{"formula": "hexagonal Hf2 In1 N1", "sg": "P63/mmc, no. 194", "case": "Zr atom occupying a Hf lattice site (Zr(Hf)), 1/16 substitution", "xc": "r2SCAN meta-GGA", "a-axis lattice constant [Å]": 3.234, "unit-cell edge length c [Å]": 14.82, "mean dopant-site bond length (CN = 3) [Å]": 2.291, "ΔV_atom/V_atom [%]": 0.278}
{"formula": "CaAgZnSi2", "sg": "I-4m2", "case": "Ni substituting for Ag, 1 in 5", "xc": "DFT-LDA", "density of electronic states g(E) within roughly 0.4 eV on either side of the Fermi level [states/eV per atom]": 0.234}
{"formula": "rhombohedral Au1 Cu2 Sn4", "sg": "R-3m, no. 166", "case": "(0001)-oriented surface, 8.9-Å-thick slab", "xc": "r2SCAN meta-GGA", "E_vac − EF [eV]": 4.47}
{"formula": "monoclinic Lu1 O4 Ta1", "sg": "C2/m, no. 12", "case": "N atom occupying an O lattice site (N(O)) (next to 1 Lu and 2 Ta), 1/24 substitution", "xc": "HSE06 hybrid DFT", "ΔE_sub [eV]": 5.58}
{"formula": "cubic Au1 Sn1", "sg": "Pm-3m, no. 221", "case": "(110)-oriented surface, 9.9-Å-thick slab", "xc": "r2SCAN meta-GGA", "E_vac − EF [eV]": 4.35}
{"formula": "Ag4Cu", "sg": "Cmcm", "case": "(001) surface, 4.0 Å film", "xc": "r2SCAN meta-GGA", "E_vac − EF [eV]": 4.42}
{"formula": "hexagonal Al3 Pd1 Ta2", "sg": "P63/mmc, no. 194", "xc": "DFT (PBEsol)", "remark": "without LO-TO splitting", "ω_max(Γ) [cm^-1]": 534}
{"formula": "NiAs-type AlAs", "sg": "P63/mmc, no. 194", "xc": "HSE06 hybrid DFT", "density of electronic states g(E) within roughly 0.4 eV on either side of the Fermi level [states/eV per atom]": 0.155}
{"formula": "RhCu3Ga3", "sg": "P63/m", "case": "(0001) surface, 6.2 Å film", "xc": "HISS", "E_vac − EF [eV]": 4.73}
{"formula": "tetragonal Ga1 Sb1 Zr4", "sg": "P4/mcc, no. 124", "case": "neutral Ga monovacancy (V(Ga)), supercell size: 24 atoms", "xc": "r2SCAN meta-GGA", "density of electronic states g(E) within roughly 0.4 eV on either side of the Fermi level [states/eV per atom]": 0.638}
{"formula": "monoclinic ordered Cd0.3Hg0.1Zn0.6S", "sg": "Pm, no. 6", "xc": "M06-SX", "computed band gap Eg [eV]": 2.39}
{"formula": "alpha-NiMoO4", "xc": "HSE06 hybrid DFT", "computed widest band gap in the vicinity of the Fermi level [eV]": 3.885, "computed HOMO-LUMO energy gap ΔEHL [eV]": 3.885, "maximum atom-resolved spin moment [Bohr magnetons]": 1.678, "measured": "band gap = 2.2 eV, ordered moment = 1.62 μB (for Ni, 1.5 K, neutron powder diffraction)"}
{"formula": "orthorhombic Al1 Ni2 Y2", "sg": "Immm, no. 71", "xc": "PET-OMat-S (machine-learned potential)", "cell volume per atom [Å^3/atom]": 18.8}
{"formula": "rhombohedral Fe1 La2 Li1 O6", "sg": "R-3, no. 148", "xc": "PBEsol+U", "remark": "not the ground state", "maximum atom-resolved spin moment [Bohr magnetons]": 2.780}
{"formula": "InSb-IV", "sg": "Cmcm, no. 63", "case": "Nb atom occupying an In lattice site (Nb(In)) (site 1 of 2), 1/12 substitution", "xc": "SG4", "remark": "doubtful: a missing or small moment may come from starting with too little spin, or none", "density of electronic states g(E) within roughly 0.4 eV on either side of the Fermi level [states/eV per atom]": 0.471}
{"formula": "Ta3V2C5", "sg": "R-3m", "case": "neutral Ta vacancy (site 1 of 2), 40-atom cell", "xc": "r2SCAN+D3(BJ)", "density of electronic states g(E) within roughly 0.4 eV on either side of the Fermi level [states/eV per atom]": 0.336}